Calculations on the 119Sn Mössbauer spectrum of Mg₂Co₅SnB₂ (space group P4/mbm) with r2SCAN meta-GGA yield an isomer shift against CaSnO3 or SnO2 (Sn) of 1.38 mm/s, a quadrupole splitting (Sn) of -0.96 mm/s and a field gradient Vzz (Sn) of 11.6 ×10²¹ V/m². With r2SCAN+rVV10, we obtain for SrPdBi (space group Pnma) a colour CIELAB (L*) of 66, a colour CIELAB (a*) of -8, a colour CIELAB (b*) of -6 and a colour CIELAB (C*) of 10. With r2SCAN meta-GGA, we obtain for Sc₅ZrAl₆ (space group Immm) an interband ε2 (3 eV) of 13 and an interband ε2 (5 eV) of 5.0. Calculations on C₁₂H₁₄Cl₂N₂Zn (space group C2/c) with r2SCAN+rVV10 shifted to the HSE06 gap yield a refractive index at 589 nm (at 26° from c) of 1.73, a refractive index at 589 nm (along b) of 1.74 and a refractive index at 589 nm (at 45° from a) of 1.90. With r2SCAN meta-GGA, we obtain for Cs₂AmO₄ (space group I4/mmm) a field gradient Vzz (Cs) of 0.168 ×10²¹ V/m², a field gradient's asymmetry (Cs) of 0.96, a quadrupole coupling size (Cs) of 0.014 MHz and a highest NQR line (Cs) of 0.003 MHz. With r2SCAN meta-GGA, we obtain for Sr₂AcPaO₆ (space group P2₁/c) an electron mass (at 16° from a) of 16 m_e and an electron mass (at 16° from the normal to the ab plane) of 43 m_e. With r2SCAN meta-GGA, we obtain for CuAgZnGa (space group F4̄3m) a plasma frequency of 8.40 eV, a rms Fermi velocity of 14.4 ×10⁵ m/s and a resistivity times mean free path of 10.2 ×10⁻¹⁶ Ω m². Calculations on ZnWF6 (space group R-3) with r2SCAN+U yield an other spins edge below the valence band top of 2.95 eV and an other spins edge above the conduction band bottom of 1.03 eV. Calculations on Ca2Ag7Zn (space group P-4m2) with r2SCAN meta-GGA yield a reflectance (450 nm) of 74 %, a reflectance (550 nm) of 79 %, a reflectance (633 nm) of 81 % and a reflectance (650 nm) of 81 %. With r2SCAN meta-GGA, we obtain for CaIr₂O₆ (space group Pnma) a net magnetic moment of 0.00 μB per atom. With r2SCAN meta-GGA, we obtain for NbPd₅Zn (space group P4/mmm) a nearest neighbours (Pd–Zn) of 2.53 Å, a nearest neighbours (Nb–Pd) of 2.74 Å and a nearest neighbours (Pd–Pd) of 2.74 Å. With r2SCAN+U+rVV10, we obtain for MnGe₂I₆ (space group P3̄1m) an electron density of states mass of 1.0 m_e, an effective density of conduction states at 300 K of 2.5e+19 per cm³, a distance to the next conduction band of its spin of 0.06 eV, a hole mass of 1.2 m_e, a hole density of states mass of 5.7 m_e and an effective density of valence states at 300 K of 3.4e+20 per cm³. With r2SCAN meta-GGA, we obtain for Rb₃GdF₆ (space group C2) an other spins edge below the valence band top of 0.76 eV and an other spins edge above the conduction band bottom of 0.05 eV. With r2SCAN meta-GGA, we obtain for vanadium aluminum carbide MAX phase a states at the Fermi level of 0.59 per eV per atom. With r2SCAN meta-GGA, we obtain for MgCo5Zn7 (space group Imm2) a plasma frequency of 5.08 eV, a rms Fermi velocity of 7.02 ×10⁵ m/s, a resistivity times mean free path of 15.2 ×10⁻¹⁶ Ω m², a lowest plasma frequency of 4.09 eV, a highest plasma frequency of 5.59 eV and a resistivity times mean free path along best axis of 12.5 ×10⁻¹⁶ Ω m². With r2SCAN meta-GGA, we obtain for Nb₂CrSi₆ (space group C222) an elastic constant (C11) of 372 GPa, an elastic constant (C12) of 61.6 GPa, an elastic constant (C13) of 58.7 GPa, an elastic constant (C22) of 321 GPa, an elastic constant (C23) of 94.8 GPa and an elastic constant (C33) of 419 GPa. With r2SCAN meta-GGA, we obtain for LaYIr₄ (space group F4̄3m) an electrons per atom (filled shells, Ir 5d) of 7.9 and a band centre from the Fermi level (filled shells, Ir 5d) of -2.84 eV. With r2SCAN+rVV10, we obtain for Bi₂Cu₂ScO₄S₂ (space group I4/mmm) a net magnetic moment of 0.00 μB per atom. Calculations on Ca₂Pt₄InGa₃ (space group P4̄m2) with r2SCAN meta-GGA yield a volume of 19.3 Å³ per atom. Calculations on the 119Sn Mössbauer spectrum of In₇Ga₂Sn₂ (space group C2/m) with r2SCAN meta-GGA yield an isomer shift against CaSnO3 or SnO2 (Sn) of 2.72 mm/s, a quadrupole splitting (Sn) of -0.46 mm/s, a field gradient Vzz (Sn) of 5.50 ×10²¹ V/m² and a field gradient's asymmetry (Sn) of 0.04. Calculations on RbKTeO₄ (space group Ama2) with HSE06 hybrid DFT yield a calculated band gap of 4.70 eV. With r2SCAN meta-GGA, we obtain for Au2Ga2Sn (space group P63/mmc) a reflectance (450 nm) of 77 %, a reflectance (550 nm) of 76 %, a reflectance (633 nm) of 74 % and a reflectance (650 nm) of 73 %. With r2SCAN+rVV10, we obtain for Cs₃Ce₂SnS₆ (space group C2/m) a formation energy of -1.72 eV per atom. Calculations on Li₄Ti₃V₅O₁₆ (space group P1) with r2SCAN+U yield a volume of 10.1 Å³ per atom. Calculations on Mg5ZrAg4 (space group P4/mmm) with r2SCAN meta-GGA yield a net magnetic moment of 0.00 μB per atom. With r2SCAN meta-GGA, we obtain for FeP4 (space group C2/c) a volume of 14.5 Å³ per atom. In experiments on FeP4 (C2221), the volume is 14.13 Å³/atom (diffraction). Calculations on C₁₄H₁₀ClN₃S₂ (space group P2₁) with r2SCAN+rVV10 yield a volume of 11.1 Å³ per atom. With r2SCAN meta-GGA, we obtain for Sr₃In₄Pb (space group Cmcm) a bulk modulus of 37 GPa. With r2SCAN + spin-orbit coupling, we obtain for ZnF2 (space group Cmce) a valence spin splitting of 0.00 meV, a valence spin splitting coefficient α of 0.00 eV Å, a conduction spin splitting of 0.00 meV and a conduction spin splitting coefficient α of 0.00 eV Å. Calculations on Nb₃AtBr₇ (space group P3m1) with r2SCAN+rVV10 yield a volume of 28.4 Å³ per atom. Calculations on ZnMo₂O₄ (space group Fd3̄m) with r2SCAN+U yield a bulk modulus of 170 GPa. Calculations on K₅TlF₆ (space group C2/m) with r2SCAN meta-GGA yield a hole mass (at 3° from [10−1]) of 5.5 m_e, a hole mass (along b) of 14 m_e and a hole mass (at 3° from [101]) of 16 m_e.